First-principles data

compound & symmetry & case & functional & remark & result & measured \\
\hline
(1 3 1) NdHf$_{3}$S$_{6}$ surface & C2/m, no. 12 & - & r2SCAN+rVV10 & - & γ$_{surf}$ 0.69 J/m^2 & - \\
KNa$_{4}$LiAlAs$_{3}$ & P$\bar{1}$, no. 2 & - & r2SCAN & - & average volume per atom 23.5 Å³ per atom & - \\
CoNi$_{6}$Zn & Fm$\bar{3}$m, no. 225 & - & r2SCAN & - & density 9.19 g/cc; decomposition energy ΔE$_{d}$ (compound minus competing phases) 14 meV/atom; cohesive energy E$_{c}$ 4.30 eV per atom; DOS at the Fermi level 0.85 per eV per atom & - \\
Tl$_{3}$Sc$_{3}$Te$_{2}$Se$_{4}$ & C2/m, no. 12 & temperature: 900, bands: hse06, carriers: electrons, doping: 19 & AMSET without the carriers' screening of phonons (r2SCAN's bands fitted to HSE06's, with spin-orbit coupling) & - & electron mobility at 900 K (AMSET) 3 cm² V⁻¹ s⁻¹; AMSET electron mobility along the second-best axis at 900 K 3 cm² V⁻¹ s⁻¹; polar optical phonon (POP) fraction of intrinsic electron scattering at 900 K 96 %; 1/τ$_{POP}$ (electrons, pure crystal, 900 K) 488.2 per ps; μ$_{e}$ (n = 10¹⁹ cm⁻³, 900 K, AMSET) 3 cm² V⁻¹ s⁻¹; AMSET n-type conductivity at 900 K for n = 10¹⁹ cm⁻³ 4 S/cm & - \\
Ac$_{2}$CuO$_{4}$ & I4/mmm, no. 139 & - & HSE06 & - & HSE06 Raman shift of the most intense line 445 cm⁻¹; dS/dΩ of the strongest Raman line with ω > 50 cm⁻¹ (HSE06) 74.5 10⁻⁹ per cm and steradian; HSE06 differential Raman cross section per unit volume summed over all non-LO lines above 50 cm⁻¹ 129.1 10⁻⁹ per cm and steradian; strongest-peak-to-total Raman area ratio A$_{peak}$/A$_{total}$ (HSE06) 58 %; highest zone-centre vibrational wavenumber from HSE06, excluding the LO shift 491 cm⁻¹ & - \\
NaLu$_{3}$Si$_{2}$O$_{9}$ & P2$_{1}$/c, no. 14 & - & HSE06 & - & calculated band-gap energy 5.71 eV & - \\
AlMoO$_{3}$ & R3c, no. 161 & temperature: 300, grain: 20, mass of: Al, mass: 96.0 & Boltzmann equation in PET-OMat, on a structure that the potential relaxed and DFT didn't, with Al's mass set to 96 & - & direction-averaged κ$_{L}$ (20 nm grains, 300 K, MLIP phonon BTE, one element's mass altered) 4.12 W/mK & - \\
MnCl$_{2}$ & Fd$\bar{3}$m, no. 227 & - & r2SCAN+U+rVV10 & - & E$_{f}$ -1.63 eV per atom & MnCl2 (R-3m): formation enthalpy -481.3 kJ/mol (298 K) \\
NaCa$_{2}$Zn$_{4}$N$_{4}$F & P2$_{1}$/m, no. 11 & - & r2SCAN & - & net spin moment 0.00 μB/atom & - \\
(0 0 1) TlSn$_{2}$Br$_{5}$ surface & I4/mcm, no. 140 & - & r2SCAN+rVV10 & - & γ$_{surf}$ 0.21 J/m^2 & - \\
LiCu$_{5}$Al$_{6}$Si$_{11}$P$_{20}$Se$_{4}$ & P1, no. 1 & - & HSE06 & - & average volume per atom 19.2 Å³ per atom & - \\
(1 1 0) D03 Fe$_{3}$Ni surface & - & - & r2SCAN & - & γ$_{surf}$ 2.34 J/m^2 & - \\
Ir3GeTe & P4/nmm & - & r2SCAN+rVV10 & - & net spin moment 0.00 μB/atom & - \\
Fe$_{2}$Al$_{2}$Sb$_{2}$O$_{9}$ & Pbam, no. 55 & - & r2SCAN+U & - & shear modulus 56 GPa; Young modulus 144 GPa & - \\
Li$_{4}$ZnGa$_{2}$ & R3m, no. 160 & - & r2SCAN, quasi-harmonic to first order & - & r²SCAN orientation-averaged coefficient of linear thermal expansion at 300 K 29.7 10⁻⁶/K; thermodynamic Gruneisen parameter γ$_{th}$ at T = 300 K from the r2SCAN meta-GGA 1.47; (∂P/∂T)_V at 300 K (r2SCAN) 3.66 MPa/K & - \\
ilmenite-type NiMnO$_{3}$ & - & double counting: following, bands: r2scan, kelvin: 600, wavelength: 633 & r2SCAN+DMFT at 600 K with no U on the anions & - & paramagnetic band gap in the DMFT optical calculation 1.8 eV; α$_{DMFT}$(λ = 633 nm) 4.0 per μm & NiMnO3 (rhombohedral, R-3): band gap 2.2 eV (nanostructure, UV-visible absorption) \\
NaTiOF3 & P21/c & - & r2SCANh & - & average volume per atom 12.7 Å³ per atom & - \\
(10$\bar{1}$0) MAX-phase V$_{2}$GaC surface & - & - & r2SCAN & - & γ$_{surf}$ 2.09 J/m^2 & - \\
Mg$_{3}$Rh$_{3}$In & R$\bar{3}$m, no. 166 & - & r2SCAN & - & density 6.85 g/cc; decomposition energy ΔE$_{d}$ (compound minus competing phases) 6 meV/atom; DOS at the Fermi level 0.29 per eV per atom & - \\
(21$\bar{3}$0) AlB2-type ThSi$_{2}$ surface & - & - & r2SCAN & - & γ$_{surf}$ 0.98 J/m^2 & - \\
BaPr$_{2}$Te$_{2}$F$_{4}$ & I4/mmm, no. 139 & - & HSE06 & 4f levels left out & calculated minimum vertical gap between the valence and conduction bands 1.42 eV & - \\
Li2ZnSnS4 & I-4 & - & r2SCAN+rVV10 & - & density 3.22 g/cc; decomposition energy ΔE$_{d}$ (compound minus competing phases) -6 meV/atom; cohesive energy E$_{c}$ 3.64 eV per atom & Li2ZnSnS4 (phase not stated): density 3.173 g/cm³ (calculated from X-ray cell) \\
half-Heusler LiCaP & - & - & r2SCAN & - & K$_{0}$ 44 GPa & - \\
ZnBe2S3 & Imm2 & - & HSE06 & - & calculated minimum vertical gap between the valence and conduction bands 4.10 eV; density 3.11 g/cc; decomposition energy ΔE$_{d}$ (compound minus competing phases) 23 meV/atom & - \\
TmSiO & R$\bar{3}$m, no. 166 & - & a learned potential, on a structure that the potential relaxed and DFT didn't & - & equilibrium volume V$_{0}$ from ML force field relaxation only (no DFT relaxation) 16.36 Å³ per atom; MLFF formation energy E$_{form}$ of the MLFF-optimised structure without DFT re-optimisation -2.361 eV per atom; MLP-predicted formation energy with respect to competing phases for a structure relaxed by the MLP only, without DFT 19 meV/atom & - \\
Ti$_{2}$O$_{3}$F$_{2}$ & C2, no. 5 & - & r2SCAN & - & density 3.90 g/cc; decomposition energy ΔE$_{d}$ (compound minus competing phases) 49 meV/atom; cohesive energy E$_{c}$ 6.21 eV per atom & - \\
Mg3GeBr3 & Pm-3m & - & PBEsol & - & average volume per atom 24.0 Å³ per atom & - \\
Sr9Mg4AgBi9 & Pmc21 & - & r2SCAN+rVV10 & - & E$_{f}$ -0.93 eV per atom & - \\
ZrAl3C3 & P63/mmc & - & PBEsol & - & density 4.26 g/cc; decomposition energy ΔE$_{d}$ (compound minus competing phases) 15 meV/atom; DOS at the Fermi level 0.14 per eV per atom & - \\
CaNi$_{2}$Al$_{8}$ & Pbam, no. 55 & - & r2SCAN & - & density 3.50 g/cc; decomposition energy ΔE$_{d}$ (compound minus competing phases) -7 meV/atom; cohesive energy E$_{c}$ 4.05 eV per atom; DOS at the Fermi level 0.31 per eV per atom & - \\
(01$\bar{1}$2) AcMg$_{2}$Bi$_{2}$ surface & P$\bar{3}$m1, no. 164 & - & r2SCAN+rVV10 & - & WF 3.56 eV & - \\
Er15Ga2Si14 & Immm & - & r2SCAN+rVV10 & - & highest plasma frequency ω$_{p}$ in any direction 5.24 eV; plasma frequency anisotropy ω$_{p}$,max/ω$_{p}$,mid 2.7 & - \\